monoclinic Al5Co2MnPtNi in Pm was studied in SevenNet-l3i5 (machine-learned potential), where its bulk modulus K equals 181 GPa.
Within MACE-MPA-0+D3(BJ) (machine-learned potential), monoclinic Sn4Se5S3 in Cm is found to have a bulk modulus K of 31 GPa.
Within DFT (PBEsol), diamond-cubic Ge in Fd-3m is found to have a bulk modulus K of 67 GPa. As measured, it has a bulk modulus of 77.2 GPa (isothermal).
Ga2AlAsSb2 in P3m1 was studied in DFT (PBEsol), where its bulk modulus K equals 57 GPa.
Within DFT (r2SCAN), cubic CsMgF3 in Pm-3m is found to have a bulk modulus K of 74 GPa.
Within MACE-MPA-0+D3(BJ) (machine-learned potential), orthorhombic Sn3ZnO4 in Pmm2 is found to have a bulk modulus K of 42 GPa.
Within rigid-ion Morse (force field), trigonal TiO2 in P3221 is found to have a bulk modulus K of 84 GPa. Experimentally, TiO2 (rutile, P42/mnm) has a bulk modulus of 222 GPa (isothermal, K' fixed at 4, high-pressure compression).
Within rev-vdW-DF2, 1T-HfSe2 in P-3m1 is found to have a bulk modulus K of 35 GPa.
HfZr5N6 in P-6m2 was studied in PET-OMat-S (machine-learned potential), where its bulk modulus K equals 233 GPa.
TiMoN2 in P3m1 was studied in PET-MAD-S 1.6 (machine-learned potential), where its bulk modulus K equals 219 GPa.
L12 AuAg3 in Pm-3m was studied in CHGNet 0.3.0 (machine-learned potential), where its bulk modulus K equals 85 GPa.
Within MACE-MPA-0 (machine-learned potential), PtCoNi2B2 in Fmm2 is found to have a bulk modulus K of 259 GPa.
orthorhombic Co4Pd3Ni in Amm2 was studied in PET-OMat-S (machine-learned potential), where its bulk modulus K equals 175 GPa.
Within PBEsol+D3, Cd3ZnS3Se in R3m is found to have a bulk modulus K of 77 GPa.
cubic GeTe was studied in DFT (PBEsol), where its bulk modulus K equals 57 GPa. As measured, GeTe (rhombohedral, R3m) has a bulk modulus of 38.7 GPa (ceramic, 300 K, derived from ultrasonic sound velocities).
Within DFT (PBEsol), tetragonal CdHgS2 in P-4m2 is found to have a bulk modulus K of 61 GPa.